Calculations on ZrCr3N4 [Cmmm] with DFT (PBE) yield a cell length a of 5.995 angstrom, a length of lattice vector b of 8.555 angstrom, a c lattice constant of 3.076 angstrom, a crystal density of 6.383 g/cm³, a nearest-neighbor distance averaged over all atoms of 2.105 angstrom and a smallest first-neighbour distance of nitrogen of 2.059 angstrom.

With DFT (PBE), we obtain for CrB-type calcium monosilicide [Cmcm] (-3% uniaxial strain along [010]) a cell length a of 4.582 angstrom, a length of lattice vector b of 10.44 angstrom, a c lattice constant of 3.924 angstrom, a crystal density of 2.412 g/cm³, a nearest-neighbor distance averaged over all atoms of 2.745 angstrom and a smallest first-neighbour distance of calcium of 3.042 angstrom. In the lab, CaSi (Cmcm) shows a = 4.59, b = 10.795, c = 3.91 Å (diffraction, on the paper's own axes). In the lab, unstrained CaSi (orthorhombic, Cmcm) shows a density of 2.39 g/cm³ (298 K).

Calculations on orthorhombic Ca4Mn2O7 [Cmce] with PBE+U yield a cell length a of 12.32 angstrom, a length of lattice vector b of 5.408 angstrom and a c lattice constant of 10.09 angstrom.

With r2SCAN meta-GGA, we obtain for monoclinic CoNi2PtSi4 [Pm] (+1% biaxial strain in the (001) plane) a cell length a of 5.238 angstrom, a length of lattice vector b of 3.417 angstrom, a c lattice constant of 5.686 angstrom, a crystal density of 7.891 g/cm³, a nearest-neighbor distance averaged over all atoms of 2.289 angstrom and a smallest first-neighbour distance of silicon of 2.225 angstrom.

With DFT (PBE), we obtain for rhombohedral ordered Al0.5InGa0.5O3 [R3] (-4.5% biaxial strain in the (0001) plane) a cell length a of 5.049 angstrom, a c lattice constant of 14.48 angstrom, a crystal density of 6.580 g/cm³, a nearest-neighbor distance averaged over all atoms of 1.957 angstrom, a smallest first-neighbour distance of indium of 2.057 angstrom and a longest center-to-vertex distance in the In coordination polyhedron of 2.254 angstrom.

Calculations on monoclinic CrMo4NiP6 [C2/m] with DFT (PBE) yield a cell length a of 13.44 angstrom, a length of lattice vector b of 3.216 angstrom, a c lattice constant of 8.418 angstrom and an angle β between the conventional lattice vectors a and c of 111.8 °.

Calculations on orthorhombic GeO4Te [Cmmm] (at 10 GPa) with DFT (PBEsol) yield a cell length a of 6.658 angstrom, a length of lattice vector b of 6.666 angstrom, a c lattice constant of 3.056 angstrom, a crystal density of 6.469 g/cm³, a nearest-neighbor distance averaged over all atoms of 1.932 angstrom and a smallest first-neighbour distance of germanium of 1.864 angstrom.

Calculations on monoclinic Ba2LaO6Ta [C2/m] (+1% biaxial strain in the (001) plane) with DFT (PBEsol) yield a cell length a of 10.59 angstrom, a length of lattice vector b of 6.123 angstrom, a c lattice constant of 6.131 angstrom, a crystal density of 7.103 g/cm³, a nearest-neighbor distance averaged over all atoms of 2.177 angstrom and a smallest first-neighbour distance of tantalum of 2.005 angstrom.